Calculated properties

At the r2SCAN level, Ti2AlC MAX phase (ε_biax = +3% in the (10-10) plane) shows a c of 14.13 Å, a ρ of 3.845 g/cm3, a mean nearest-neighbour distance of 2.313 Å, a minimum distance from C to its nearest neighbors of 2.095 Å, a d_max from C to its first coordination shell of 2.136 Å and a strain along the (10-10) plane normal of -1.047 %. In the lab, unstrained Ti2AlC (P63/mmc) shows a = 3.04, c = 13.6 Å (powder, XRD) and a density of 4.11 g/cm³.
At the r2SCAN level, Cd2OTe (I-42d) (-1.5% biaxial strain in the (100) plane) shows a c of 11.20 Å, a ρ of 6.423 g/cm3, a mean nearest-neighbour distance of 2.376 Å, a minimum distance from Cd to its nearest neighbors of 2.219 Å, a d_max from Cd to its first coordination shell of 2.227 Å and a strain along the (100) plane normal of 2.351 %.